Simulation summary

At the GGA-PBEsol level, epsilon-ZrH2 [I4/mmm] shows a V/N of 8.9 Å³ per atom. As measured, it has a volume of 9.13 Å³/atom (diffraction).

At the PBE+D4 level, Mg7La [P4/mmm] (+1% biaxial strain in the (001) plane) shows a V/N of 25.4 Å³ per atom.

According to GGA-PBEsol, Ta3As5 [Pmmm] has a V/N of 16.9 Å³ per atom.

According to GGA-PBE, Dy3Co2Si3 [Cmcm] has a V/N of 18.1 Å³ per atom.

According to LAK, BaMgTe4 [P2_1/c] has a V/N of 38.4 Å³ per atom.

According to PBE+D3(BJ), rhombohedral MoS2 has a V/N of 17.2 Å³ per atom. In experiments on MoS2 (R3m), the volume is 17.73 Å³/atom (diffraction).

At the MACE-MPA-0 (machine-learned potential) level, PbHgTe2 [P4/mmm] shows a V/N of 33.1 Å³ per atom.

At the SevenNet-l3i5 (machine-learned potential) level, Hf3Si3N8 [R3] shows a V/N of 11.7 Å³ per atom.

According to rigid-ion Morse (force field), rutile SnO2 (-2% biaxial strain in the (001) plane) has a V/N of 11.6 Å³ per atom. As measured, unstrained SnO2 (P42/mnm) has a volume of 11.97 Å³/atom (diffraction).

According to PET-OMAD-S (machine-learned potential), Sn2PO4Cl [Ama2] (+1.6% biaxial strain in the (001) plane) has a V/N of 17.7 Å³ per atom. In experiments on unstrained Sn2PO4Cl (Ama2), the volume is 17.37 Å³/atom (diffraction).

At the r²SCAN level, diamond-cubic Ge [Fd-3m] shows a V/N of 22.8 Å³ per atom. In the lab, it shows a volume of 22.64 Å³/atom (298 K, diffraction).

At the GGA-PBE level, W2AlN [P6_3/mmc] (-1% biaxial strain in the (11-20) plane) shows a V/N of 12.9 Å³ per atom.

According to GGA-PBE, V3TaNb2C6 [P-6] has a V/N of 11.4 Å³ per atom.

At the GGA-PBE level, Cd2SSe [P-4m2] shows a V/N of 27.9 Å³ per atom.

According to optB88-vdW, Ge4Si3C [P3m1] has a V/N of 19.9 Å³ per atom.

According to GGA-PBEsol, CdZnTe2 [R3m] (at 1 GPa) has a V/N of 30.1 Å³ per atom.

At the GGA-PBEsol level, ZrTi3O8 [P2/m] shows a V/N of 10.9 Å³ per atom.

According to PET-MAD-S 1.6 (machine-learned potential), TaSF2 [P4/mmm] (+2% biaxial strain in the (001) plane) has a V/N of 20.0 Å³ per atom.

According to revPBE, CuAu-type NaBi (at 1.5 GPa) has a V/N of 28.6 Å³ per atom.

At the rVV10 level, 3R-MoTe2 [R3m] shows a V/N of 26.7 Å³ per atom. In the lab, MoTe2 (P63/mmc) shows a volume of 24.96 Å³/atom (diffraction).

According to SevenNet-l3i5 (machine-learned potential), PdAu [Imm2] has a V/N of 16.7 Å³ per atom.

At the GGA-PBE level, BaHfO2S [P4mm] shows a V/N of 20.1 Å³ per atom.

According to MACE-MPA-0 (machine-learned potential), Ni2Al5 [I4/mmm] has a V/N of 13.9 Å³ per atom.

According to GGA-PBEsol, Ta2W3N5 [Cm] (-1.5% biaxial strain in the (010) plane) has a V/N of 10.1 Å³ per atom.

At the SevenNet-l3i5 (machine-learned potential) level, Ru4RhCo3 [Pmm2] (+2% biaxial strain in the (001) plane) shows a V/N of 13.1 Å³ per atom.

At the MACE-MPA-0 (machine-learned potential) level, AlInGa2O6 [Cm] shows a V/N of 11.7 Å³ per atom.

At the GFN1-xTB (tight binding) level, Ga5PAs4 [R3m] (+1.5% biaxial strain in the (0001) plane) shows a V/N of 24.2 Å³ per atom.

At the PET-OMAD-S (machine-learned potential) level, HfZrTi2Si4 [Pm] shows a V/N of 15.9 Å³ per atom.

At the CHGNet 0.3.0 (machine-learned potential) level, Si5GeN8 [Cc] (+1% biaxial strain in the (001) plane) shows a V/N of 11.1 Å³ per atom.

According to LDA, FeTaS2Te2 [P-6m2] has a V/N of 19.2 Å³ per atom.

According to GGA-PBE, CsTlClF2 [Imm2] has a V/N of 27.6 Å³ per atom.

According to r²SCAN+rVV10, CuF2 [Pbca] (remark: not the ground state) has a V/N of 10.6 Å³ per atom. Experimentally, CuF2 (P21/c) has a volume of 11.57 Å³/atom (diffraction).